First-principles data

* GeSi2O6 in C222, +0.5% uniaxial strain along [001]: r2SCAN meta-GGA (remark: doubtful) hole mass (harmonic mean over directions) 2.881 m_e
* tetragonal KCsClI in P4/mmm: WC volume 45 Å³ per atom
* CuPtNiGa in F-43m: DFT (PBEsol) density of states within about 0.2 eV of the Fermi level 0.544 states/eV per atom, mean Fermi velocity 5.324 10⁵ m/s
* ZrSn3S8, sheet, +1.5% uniaxial strain in its plane, at right angles to a shortest lattice vector, other dimensions held: PBE0@PBE electron affinity 5.3 eV
* monoclinic Na₃BN₂ in P2₁/c: DFT (PBEsol) hole mass (harmonic mean over directions) 3.226 m_e
* tetragonal MgZnO₂ in P4/mmm, +1.5% biaxial strain in the (001) plane: PET-OMat-S+D3(BJ) (machine-learned potential) (remark: without LO-TO splitting) highest zone-center phonon 528 cm⁻¹
* rhombohedral YSc₂Ga₂N₅ in R3m, on the lattice of YSc2In2N5: HSEsol calculated smallest direct gap 2.665 eV
* NbIr3 in Pm-3m: DFT (PBE) bulk modulus 321 GPa
* CsYOS in Pmm2: TPSS hole mass (harmonic mean over directions) 0.924 m_e
* ZrCd in P4/nmm, on the lattice of ZrAg: DFT (PBE) density of states within about 0.2 eV of the Fermi level 0.893 states/eV per atom, mean Fermi velocity 3.251 10⁵ m/s
* WTiMo2Te8 in P3m1: DFT-LDA (remark: doubtful: it includes the strain energy of another functional's geometry) formation energy -0.3 eV per atom
* B2 MgAg in Pm-3m, +3% uniaxial strain along [110]: EAM (force field) (remark: without LO-TO splitting) highest zone-center phonon 243 cm⁻¹
* hexagonal Na₃Sb: DFT (PBEsol) lattice constant a 5.304 Å, lattice constant c 9.433 Å, density 2.756 g/cm³, mean distance to the nearest neighbour 3.100 Å, shortest distance from Sb to its first shell of neighbours 3.062 Å, longest distance from Sb to its first shell of neighbours 3.445 Å; vs observed: a = 5.366, c = 9.515 Å (hexagonal), density 2.67 g/cm³ (hexagonal, calculated density)
* orthorhombic Nb₂Mo₅ in Fmmm, +1% uniaxial strain along [100]: DFT (PBEsol) calculated band gap 0.0 eV
* hexagonal HfNb₅N₆ in P6̄m2, +1.2% uniaxial strain along [11-20]: optB86b-vdW density of states within about 0.4 eV of the Fermi level 0.248 states/eV per atom
* monoclinic RuPdNi₂Ge₄ in Pm, -2.25% biaxial strain in the (001) plane: PET-OMat-S (machine-learned potential) energy relative to the unstrained cell 9.505 meV/atom, mean in-plane stress, positive in tension -4.662 GPa
* trigonal BaSr₂Ti₃O₉ in P3̄m1: DFT (PBE) volume 13 Å³ per atom
* trigonal SbVS₄ in P3m1: vdW-DF-cx (remark: doubtful: it includes the strain energy of another functional's geometry) formation energy -0.6 eV per atom
* tetragonal WMoO₆ in P4mm: PET-OMat-S (machine-learned potential) lowest optical phonon at the zone centre (negative if imaginary) -128.8 cm⁻¹
* tetragonal Sr₂NbZrO₆ in P4/mmm, at 5 GPa: DFT (PBEsol) volume 13 Å³ per atom
* orthorhombic Ti₂NbN₃ in Cmmm: r2SCAN meta-GGA (remark: doubtful: it includes the strain energy of another functional's geometry) formation energy -1.7 eV per atom
* tetragonal GeSi₃ in P4̄m2: GW (G₀W₀@PBE) calculated smallest direct gap 1.173 eV
* monoclinic Sn₂GeSiO₈ in P2/m: MACE-MPA-0 (machine-learned potential) shear modulus (Hill average) 113.2 GPa, Young's modulus (Hill average) 286.5 GPa
* CrNbSe₄, ultrathin sheet: DFT (PBE) magnetic moment 0.4 μB per atom
* tetragonal Sr₂MnO₄ in I4/mmm: DFT (PBE) magnetic moment 0.0 μB per atom
* trigonal HfSi₇C₈ in P3m1: DFT (PBE) calculated band gap 1.0 eV
* CrMoO₆, ultrathin sheet, +0.5% biaxial strain in its plane: DFT-LDA (remark: doubtful) ionization energy 8.8 eV
* tetragonal In₄GaPAs₄ in I4mm, +1.5% biaxial strain in the (001) plane: DFT (PBE) strain normal to the (001) plane -0.689 %
* face-centered cubic Co: EAM (force field) shear modulus (Hill average) 59.92 GPa, Young's modulus (Hill average) 161.4 GPa, elastic constant C11 213.5 GPa, elastic constant C12 157.4 GPa, elastic constant C44 99.07 GPa, Poisson's ratio (Hill average) 0.347; vs observed: Young's modulus 199.7 GPa (β (fcc), 298 K), C11 225 GPa (298 K), C12 160 GPa (298 K), C44 92 GPa (298 K), Poisson's ratio 0.337 (β (fcc), 298 K); Co (P63/mmc): shear modulus 80 GPa (298 K)
* monoclinic Ge₆SSe₅ in P2/m: DFT (PBE) density 5.361 g/cm³, mean distance to the nearest neighbour 2.796 Å, lattice constant a 6.890 Å, lattice constant b 3.980 Å, lattice constant c 9.744 Å, β of the conventional cell 90.00 °
* orthorhombic WFeB in Fmmm: PET-OMat-S (machine-learned potential) highest zone-centre vibration of the computed cell 670.4 cm⁻¹
* orthorhombic Ge₂N₂O in Cmc2₁, -3.6% biaxial strain in the (100) plane: DFT-LDA electron effective mass 0.33 electron masses